Calculated properties

According to DFT-PBEsol, monoclinic AlNbO4 (C2/m) (ε = +1% along [001], all other strain components zero) has a calculated electronic band gap of 3.55 eV. At the vdW-DF-cx level, WMo3O12 (Pm) (+0.75% strain applied along the [100] axis) shows a calculated minimum vertical band gap of 2.362 eV. According to SevenNet-0 (machine-learned potential), SbFeSe3 (R3) (-1.6% strain applied along the [11-20] axis) has a cell volume per atom of 21.1 Å^3/atom. When KAuS (Cmcm) is measured, a = 6.304, b = 7.85, c = 6.52 Å (diffraction, on the paper's own axes). At the DFT-PBEsol level, KAuS (Cmcm) (-2.4% strain applied along the [001] axis) (remark: doubtful) shows a cell parameter along the b axis of 7.928 Å and a distance from potassium to the furthest atom in its first coordination sphere of 3.801 Å. At the DFT-PBE level, an atomically thin sheet of BiSbS3 (remark: doubtful) shows an electron affinity (EA) of 5.35 eV. At the SevenNet-0 (machine-learned potential) level, WMoSe4 (P3m1) (remark: doubtful: it includes the strain energy of another functional's geometry) shows a formation energy of -0.65 eV per atom. At the DFT (r2SCAN) level, WVC2 (Pmm2) ([001], [100] shear strain component = +3.6%) shows a calculated electronic band gap of 0.00 eV. Measurements on ZrSe2 (P-3m1) find a band gap of 1.18 eV. At the hybrid DFT (HSE06) level, ZrSe2 (P-3m1) (remark: doubtful: the step to a band edge, which was taken from another method's bands, may not hold here) shows a calculated electronic band gap of 0.65 eV. According to DFT (LDA), 1T-SnSSe (at p = 0.5 GPa) has a cell volume per atom of 22.7 Å^3/atom. At the DFT-PBE level, TiSi3O8 (C222) shows a formation energy of -2.65 eV per atom. At the DFT-PBEsol level, SiGe7 (P-43m) (+1.6% biaxial strain in the (111) plane, other dimensions held) shows a lowest q = 0 optical phonon frequency ν_opt (minus sign if imaginary) of 74.28 cm-1. At the rev-vdW-DF2 level, YAl2BN4 (P3m1) shows a cell volume per atom of 9.2 Å^3/atom. At the rev-vdW-DF2 level, CdGeCS (Pmm2) shows a cell volume per atom of 18.1 Å^3/atom. In the lab, MnNi2Sn (Fm-3m) shows a saturation moment per atom of 1.002 μB (low-temperature magnetization). According to DFT (r2SCAN), Heusler MnNi2Sn (Fm-3m) has a net spin moment of 1.12 μ_B/atom. According to DFT-PBE, ScPb2TaO6 (Amm2) has a distance from lead to the furthest atom in its first coordination sphere of 2.476 Å. According to DFT-PBE, Zr4Co7Ge6 (Im-3m) has a lattice parameter a of 7.879 Å, a ρ of 8.238 g/cm^3, a mean distance to the closest neighbouring atom of 2.520 Å, a shortest center-to-vertex distance in the Zr coordination polyhedron of 2.786 Å and a distance from zirconium to the furthest atom in its first coordination sphere of 2.838 Å. According to LAK, MoNbN2 (P4/mmm) (remark: doubtful) has an average Fermi velocity of 5.509 10⁵ m/s. At the DFT-PBE level, NaInPCl (P-6m2) shows a calculated electronic band gap of 0.00 eV. According to HSE06@PBE, AlBN2 (P3m1) has a calculated minimum vertical band gap of 6.454 eV. According to DFT (r2SCAN), Pb2ZrTiO6 (P4/mmm) (remark: doubtful: it includes the strain energy of another functional's geometry) has a formation energy of -2.64 eV per atom. According to MS2, AlB2-type MgB2 (P6/mmm) has a density of states N(E) averaged over approximately EF ± 0.2 eV of 0.219 states/eV per atom and an average Fermi velocity of 8.272 10⁵ m/s. At the DFT (r2SCAN) level, famatinite-type Cu3AsSe4 (at p = 3 GPa) shows a density of states N(E) averaged over approximately EF ± 0.2 eV of 0.219 states/eV per atom. According to DFT-PBEsol, MnPtAgPb (F-43m) has a density of states N(E) averaged over approximately EF ± 0.2 eV of 0.420 states/eV per atom, an average Fermi velocity of 6.031 10⁵ m/s, a spin polarization near the Fermi level of -23.11 % and a largest local spin magnetic moment μ_spin of 3.837 μB. At the HSEsol level, an atomically thin sheet of CuAlTe2 (uniaxially strained in-plane by +1.5%, normal to a shortest lattice vector) shows a calculated minimum vertical band gap of 1.844 eV.